Simulation summary

Crystal & Symmetry & Method & Longitudinal speed of sound in a polycrystal [km/s] & Transverse speed of sound in a polycrystal [km/s] & Elastic Debye temperature [K] & measured \\
\hline
β-cobalt metal & - & PET-OMat-S (machine-learned potential) & 5.757 & 3.288 & 491.0 & Debye temperature 410 K (cubic); Co (P63/mmc): transverse speed of sound 3000 m/s, or 3 km/s; Co (fcc + hcp): longitudinal speed of sound 5.749 km/s (polycrystal, cast, mixed 33% fcc and 67% hcp) \\
zinc-blende CdSe & F-43m & MACE-MPA-0 (machine-learned potential) & 3.250 & 1.543 & 165.8 & CdSe (P63mc): longitudinal speed of sound 3.68 km/s (polycrystal, 295 K, ultrasonic pulse-echo), transverse speed of sound 1.54 km/s (300 K), Debye temperature 180 K \\